DFT results

formula	space group	functional	remark	highest phonon wavenumber at q = 0 (without LO–TO splitting) [cm-1]	measured
ZnC2O4	P2_1/c, no. 14	r2SCAN meta-GGA	without LO-TO splitting	1635	-
AuRhSe2	R-3m, no. 166	r2SCAN meta-GGA	without LO-TO splitting	285	-
InGa4Sb5	R3m, no. 160	r2SCAN+rVV10	without LO-TO splitting	225	-
Ca2In2O5	Ima2, no. 46	r2SCAN meta-GGA	without LO-TO splitting	680	-
Na2V(SO4)F3	P-1	r2SCAN+U	without LO-TO splitting	1228	-
K2Pb(OH)6	R-3, no. 148	r2SCAN meta-GGA	without LO-TO splitting	3468	-
Sr3Al2N4	C2/c, no. 15	r2SCAN meta-GGA	without LO-TO splitting	720	-
MgSiO3 post-perovskite	Cmcm	r2SCAN meta-GGA	without LO-TO splitting	828	MgSiO3 (R-3): highest zone-centre phonon = 802 cm⁻¹ (powder, 293 K, Raman spectroscopy)
KNbH2Cl8	P-1, no. 2	r2SCAN+rVV10	without LO-TO splitting	2635	-
Cu2TiSe3	C2/m, no. 12	r2SCAN meta-GGA	without LO-TO splitting	319	-
SrAl2(P2O7)2	P-1, no. 2	r2SCAN meta-GGA	without LO-TO splitting	1266	-
ScGa2MoO6	C2/c, no. 15	r2SCAN+U	without LO-TO splitting	737	-
Sr2AlSbO6	Fm-3m	r2SCAN meta-GGA	has imaginary modes; without LO-TO splitting	823	-
Cs2PtC2	P-3m1, no. 164	r2SCAN meta-GGA	without LO-TO splitting	1841	highest zone-centre phonon = 1835 cm⁻¹ (powder, Raman)
BaLa2In2O7	P4_2/mnm, no. 136	r2SCAN meta-GGA	without LO-TO splitting	673	-
BaZnSiO4	P63	r2SCAN meta-GGA	without LO-TO splitting	987	-